Si2H4O2SSe [Pc] (P = 3 GPa) was studied in optB88-vdW, where its hole mass (harmonic mean over directions) equals 2.395 m_e.

PtCd2Ag2 [Cm] was studied in DFT (r2SCAN), where its lattice constant a equals 9.164 Å, its lattice constant b equals 4.161 Å, its lattice constant c equals 6.480 Å, its density equals 11.91 g/cm³, its mean distance to the nearest neighbour equals 2.851 Å and its β of the conventional cell equals 134.1 °.

CMn2 [C2/m] (udud magnetic order) was studied in hybrid DFT (HSE06) (remark: doubtful: it includes the strain energy of another functional's geometry), where its energy relative to the parallel start equals 34.95 meV per Mn atom.

TiZnIn2 [P4/mmm] was studied in DFT (PBEsol), where its volume equals 18.1 Å³/atom.

Within DFT (PBEsol), ordered Cs0.5Rb0.5O [C2] (C2 ordering, 62% unlike pairs) is found to have an energy of formation of -1.10 eV/atom.

Ba2GaTaO6 [Fm-3m] was studied in SevenNet-l3i5 (machine-learned potential) (remark: without LO-TO splitting), where its top optical phonon equals 737 cm-1.

Within DFT (PBEsol), Nd2NiO4 [I4/mmm] is found to have a density of states within about 0.2 eV of the Fermi level of 1.875 states/eV per atom, a spin polarisation near the Fermi level of 90.86 % and a largest spin moment on one atom of 2.701 μB. Measurements on Nd2NiO4 (P42/ncm) find an ordered moment of 3.2 μB (for Nd, at 1.5 K, by neutron diffraction, on a polycrystal).

Within PET-OMat-S (machine-learned potential), ordered HfIrCoIn0.5Ga0.5 [P-4m2] (P-4m2 ordering, 33% unlike pairs) is found to have a volume of 16.0 Å³/atom.

Within hybrid DFT (HSE06), CaAg2S2 [P-3m1] (P = 20 GPa) is found to have a calculated smallest direct gap of 2.217 eV, a hole mass (harmonic mean over directions) of 0.455 m_e and a median energy of the optical transitions of 6.961 eV.

ordered Hf0.5Zr0.5Ga [C2] was studied in DFT (r2SCAN), where its volume equals 18.8 Å³/atom.

LiTlO [P63mc] was studied in rVV10, where its energy relative to the Pmmn structure equals 115.5 meV/atom.

ordered MgS0.8Te0.2 [I-4] was studied in SevenNet-0 (machine-learned potential), where its elastic constant C44 equals 24.93 GPa, its Poisson's ratio (Hill average) equals 0.332, its longitudinal speed of sound in a polycrystal equals 5.280 km/s, its transverse speed of sound in a polycrystal equals 2.651 km/s and its elastic Debye temperature equals 303.0 K.

Within HSE06+D3(BJ), NbSn2Se2S4 [C2/m] (+0.75% biaxial strain in the (001) plane) is found to have a volume of 22.2 Å³/atom.

ZrSnTe4 [Cmc21] was studied in B1WC, where its calculated smallest direct gap equals 0.956 eV.

La4Au3Li [Pmm2] (on the lattice of La4Au3Zn) was studied in hybrid DFT (HSE06), where its calculated band gap equals 0.00 eV.

AgTeS2 [Pmn21] ((010)-plane biaxial strain: -1%) was studied in hybrid DFT (HSE06), where its calculated band gap equals 0.00 eV.